Calculated properties

Within GAM, Ag5Ga4 in I4/mmm is found to have a calculated band gap of 0.00 eV.
The (010) surface plane of BaSn2Te3 in No. 15 (9.9 Å thick film) was studied in r2SCAN, where its calculated band gap equals 1.01 eV.
The (100) surface of Pd8Al2Sb in C2/m (19.8 Å film) was studied in HSE06, where its calculated band gap equals 0.00 eV.
Within HSEsol, the (010) surface plane of Ca2Zn3In in No. 8 (4.5 Å thick film) is found to have a calculated band gap of 0.00 eV.
Within HSE06, Zr6C5 in No. 12 is found to have a calculated band gap of 0.00 eV.
The (101) surface plane of V6Ga2C in No. 139 (8.8 Å thick film) was studied in LDA, where its calculated band gap equals 0.00 eV.
Within HSEsol, the (110) surface of NiAuSn6 in C2/m (9.9 Å film) is found to have a calculated band gap of 0.00 eV.
RhNiAl in Fmmm was studied in N12 (remark: doubtful: it relaxed to a cell whose proportions differ from the given one's by over 8%), where its calculated band gap equals 0.00 eV.
scheelite lutetium lithium fluoride was studied in HISS+SOC, where its calculated band gap equals 11.09 eV. As measured, it has a band gap of 11.0 eV (scheelite).
Within HSE06, the (100) surface of TaNb6Mo2 in C2/m (19.5 Å film) is found to have a calculated band gap of 0.00 eV.
Within HSE06, the (111) surface of CrIr3 in Pm-3m (6.5 Å film) is found to have a calculated band gap of 0.00 eV.
Within HSE06, the (100) surface plane of BaAl2Ge2 in No. 139 (6.4 Å thick film) is found to have a calculated band gap of 0.00 eV.
Within WC, SrRhGa3 in I4mm is found to have a calculated band gap of 0.00 eV.
Within HISS, Bi2SSe2 in No. 12 is found to have a calculated band gap of 0.99 eV.
Within HSE06, the (010) surface plane of arsenopyrite-type iridium dinitride (7.3 Å thick film) is found to have a calculated band gap of 0.00 eV.
The (100) surface plane of ordered Ta0.5Nb1.5C in No. 31 (9.2 Å thick film) was studied in r2SCAN+rVV10, where its calculated band gap equals 0.00 eV.
Within PBEsol+DMFT, Ta3VW2 in P4/mmm is found to have a calculated band gap of 0.00 eV.
Within HSE06, ordered Cs0.5K1.5H2SSe in No. 1 is found to have a calculated band gap of 3.90 eV.
Within HSE06, the (100) surface plane of BiSO3F in No. 11 (9.1 Å thick film) is found to have a calculated band gap of 4.96 eV.
Within PBEsol, moly disilicide (MoSi2) in No. 62 is found to have a calculated band gap of 0.00 eV.
WRh3 in No. 139 was studied in HSE06, where its calculated band gap equals 0.00 eV.
The (11-20) surface of InAl2BAs4 in R3m (3.9 Å film) was studied in r2SCAN, where its calculated band gap equals 1.91 eV.
Within r2SCAN, the (001) surface plane of perovskite YGaO3 in No. 62 (7.9 Å thick film) is found to have a calculated band gap of 3.26 eV.
The (100) surface plane of UAsS in No. 129 (5.7 Å thick film) was studied in PBEsol, where its calculated band gap equals 0.00 eV. As measured, bulk UAsS (P4/nmm) has a band gap of 0 eV (a metal, no gap).
Within HSE06, strontium tin oxide (SrSnO3) in No. 167 is found to have a calculated band gap of 3.47 eV. Measurements on SrSnO3 (Pnma) find a band gap of 4.16 eV.
Within r2SCAN+SOC, the (100) surface plane of Ta2Ge in No. 62 (6.8 Å thick film) is found to have a calculated band gap of 0.00 eV. Experimentally, bulk Ta2Ge (phase not stated) has a band gap of 0 eV (a metal, no gap).
Within PBEsol+DMFT, the (0001) surface plane of Co2Pt3Ni in No. 164 (6.4 Å thick film) is found to have a calculated band gap of 0.00 eV.
A film with its surfaces parallel to the (100) planes of CeCoGeH (about 10 Å thick, with lanthanum in place of the outermost cerium) was studied in HSE06, where its calculated band gap equals 0.00 eV.
The (001) surface plane of PtCu5Zn6 in No. 71 (11.5 Å thick film) was studied in HSE06, where its calculated band gap equals 0.00 eV.
The (110) surface plane of Fr2Se3 in No. 36 (13.0 Å thick film) was studied in r2SCAN, where its calculated band gap equals 1.33 eV.
Within HSE06, Cu4ZrSnS6 in No. 8 is found to have a calculated band gap of 1.05 eV.
The (001) surface plane of BaCaPb in No. 129 (8.4 Å thick film) was studied in HSE06, where its calculated band gap equals 0.51 eV.